Simulation summary

At the AM05 level, Sn2AgNi2Pd [Cmmm] (under biaxial strain of +1.6% in the (100) plane) shows an atomic volume of 18 Å3/atom.
At the PBE0 level, AcCsSe2 [P6_3/mmc] ((11-20) biaxial strain, ε_∥ = +1.6%, ε_⊥ = 0) shows a calculated energy band gap of 4.0 eV.
At the PET-MAD-S 1.6 (machine-learned potential) level, AlIn2BSb4 [P-42m] shows an elastic Debye temperature θ_D of 249.5 K.
At the MACE-MPA-0+D3(BJ) (machine-learned potential) level, ZnWO4 [P2/c] (+2% uniaxial strain along [010]) shows an atomic volume of 11 Å3/atom. Experiment gives unstrained ZnWO4 (P2/c) a volume of 11.03 Å³/atom (diffraction).
At the r2SCAN+rVV10 level, MgKCsSe2 [I-4m2] shows an absorption edge at α = 10 μm⁻¹ of 3.179 eV, a reflectance R at λ = 589 nm of 15.91 %, a 589 nm refractive index of 2.327, an imaginary part of the refractive index at 589 nm of 0.008, a 193 nm refractive index of 1.627 and an imaginary part of the refractive index at 193 nm of 1.336.
According to PET-OMat-S (machine-learned potential), FeMn2 [C2/c] has a wavenumber of the lowest-lying optical phonon at the Brillouin zone centre (negative if imaginary) of 149.9 1/cm.
According to r²SCAN, Al4InPAs4 [R3m] has a wavenumber of the lowest-lying optical phonon at the Brillouin zone centre (negative if imaginary) of 43.55 1/cm, an average electronic part of the relative permittivity of 8.592 and an orientationally averaged refractive index in the long-wavelength limit of 2.931.
At the HSE level, Al2In2P3As [R3m] (under biaxial strain of +1.5% in the (0001) plane) shows a wavenumber of the lowest-lying optical phonon at the Brillouin zone centre (negative if imaginary) of 44.79 1/cm.
At the PET-OMAD-S (machine-learned potential) level, InAu6Mg [P-6m2] shows a formation energy per atom of -0.3 eV/atom.
According to optPBE-vdW, V4RhAu3 [I4/mmm] (on the lattice of Ta4RhAu3) has a density of electronic states g(E) within roughly 0.2 eV on either side of the Fermi level of 1.215 states/eV per atom and a largest atomic spin magnetic moment of 0.000 Bohr magnetons.
According to GGA-PBEsol, Mo3Ta4 [P6/mmm] (lattice parameters set to Ta4Cr3 values) has a wavenumber of the lowest-lying optical phonon at the Brillouin zone centre (negative if imaginary) of 108.0 1/cm.
At the PET-OMat-S (machine-learned potential) level, AlIn2Ir3 [P4/mmm] (under biaxial strain of +1.2% in the (001) plane) shows a wavenumber of the lowest-lying optical phonon at the Brillouin zone centre (negative if imaginary) of 55.15 1/cm.